Computed values

1. Nb (niobium): RPBE electronic DOS in a window of about ±0.2 eV centered on the Fermi energy 1.571 states/eV per atom, average Fermi velocity 5.419 10⁵ m/s
2. MoSiC2 (P3m1), +0.75% biaxial strain in the (0001) plane: DFT (PBE) electronic DOS in a window of about ±0.2 eV centered on the Fermi energy 0.452 states/eV per atom, E_strain 1.497 meV per atom, average in-plane normal stress (+ tensile, − compressive) 2.806 GPa
3. ordered Ta0.5Nb0.5N (Imm2), (100) in-plane biaxial strain of -3%: PW91 electronic DOS in a window of about ±0.2 eV centered on the Fermi energy 0.073 states/eV per atom, E_strain 47.52 meV per atom, average in-plane normal stress (+ tensile, − compressive) -23.85 GPa
4. WPt3Si4 (Pm): r2SCAN meta-GGA electronic DOS in a window of about ±0.2 eV centered on the Fermi energy 0.399 states/eV per atom
5. L10 NiPt: DFT (PBE) electronic DOS in a window of about ±0.2 eV centered on the Fermi energy 1.488 states/eV per atom, average Fermi velocity 3.287 10⁵ m/s, spin polarization near the Fermi level -48.10 %, maximum local spin moment 0.715 Bohr magnetons [experiment: Ni0.5Pt0.5 (alloy, Fm-3m): ordered moment 0.28 μB (for Ni, magnetic diffuse neutron scattering)]
6. GaSnAs2 (R-3m), P = 7.5 GPa: DFT (PBE) electronic DOS in a window of about ±0.2 eV centered on the Fermi energy 0.375 states/eV per atom
7. Sr2Zr2Sb3Cl3 (Amm2): DFT (PBE) electronic DOS in a window of about ±0.2 eV centered on the Fermi energy 0.230 states/eV per atom
8. ordered Ta0.25Nb0.75As0.5Sb0.5 (Cm): r²SCAN+rVV10 electronic DOS in a window of about ±0.2 eV centered on the Fermi energy 0.226 states/eV per atom